[r²SCAN] rhombohedral RbCrSe2 (space group R-3m, No. 166): calculated smallest valence-to-conduction band separation at the same k-point = 1.56 eV
[r²SCAN] monoclinic Sr3Fe3O8 (space group Cm, No. 8): calculated smallest valence-to-conduction band separation at the same k-point = 0.69 eV
[HSEsol] chalcopyrite LiGaTe2: calculated smallest valence-to-conduction band separation at the same k-point = 2.64 eV, calculated fundamental gap including spin–orbit effects = 2.21 eV, density ρ = 4.74 g/cm^3, energy relative to competing phases = -24 meV atom⁻¹ [expt.: band gap = 2.41 eV (chalcopyrite, single crystal, 298 K), band gap = 2.31 eV (chalcopyrite)]
[HSE06+D3] BiPS4 (space group P4/nbm): calculated smallest valence-to-conduction band separation at the same k-point = 1.22 eV, calculated fundamental gap including spin–orbit effects = 0.90 eV, density ρ = 4.62 g/cm^3, energy relative to competing phases = 114 meV atom⁻¹ [expt.: BiPS4 (Ibca): density = 4.18 g/cm³ (single crystal, directly measured density)]
[HSE06] monoclinic Li2SiAs2 (space group C2/c, No. 15): calculated smallest valence-to-conduction band separation at the same k-point = 1.74 eV
[HSE06] orthorhombic ordered FeSe0.5S1.5 (space group Pmn21, No. 31): calculated smallest valence-to-conduction band separation at the same k-point = 2.59 eV
[HSE06] monoclinic K3BP2 (space group C2/c, No. 15): calculated smallest valence-to-conduction band separation at the same k-point = 2.62 eV
[HSE06] hexagonal CsCaBi (space group P63/mmc, No. 194): calculated smallest valence-to-conduction band separation at the same k-point = 0.65 eV
[HSE06] CsPO3 (space group P21): calculated smallest valence-to-conduction band separation at the same k-point = 7.15 eV
[r2SCAN+U+rVV10] orthorhombic MnI2 (space group Pnnm, No. 58): calculated smallest valence-to-conduction band separation at the same k-point = 2.83 eV [expt.: MnI2 (P-3m1): band gap = 4.4 eV (film, 1 layer, scanning tunnelling microscopy and spectroscopy)]
[HSE06] CsAlI4 (space group P63mc): calculated smallest valence-to-conduction band separation at the same k-point = 4.32 eV
[HSEsol] hexagonal KNa2Be3Sb3 (space group P-62m, No. 189): calculated smallest valence-to-conduction band separation at the same k-point = 1.12 eV, density ρ = 3.58 g/cm^3, energy relative to competing phases = 33 meV atom⁻¹